Calculated properties

Within mBEEF, NbFePtPd (space group I-4m2) is found to have a net spin moment of 0.48 μB per atom.

Within HSE06 hybrid DFT, MnP-type vanadium(II) sulfide (+1% biaxial strain parallel to (001)) is found to have a mean atomic volume of 13.5 Å³ per atom. In the lab, unstrained VS (Pnma) shows a volume of 14.11 Å³/atom (diffraction).

Within PET-OMat-S (machine-learned potential), LaSc2In3 (space group P4/mmm) (on the lattice of LaY2In3) (remark: without LO-TO splitting) is found to have a highest optical phonon frequency at Γ of 156 1/cm.

Within SevenNet-l3i5 (machine-learned potential), GaB4As3PSb (space group P1, #1) (uniaxial [100] strain of -1.6%) is found to have a strain energy per atom of 1.416 meV per atom and a uniaxial tensile stress (negative in compression) of -1.819 GPa.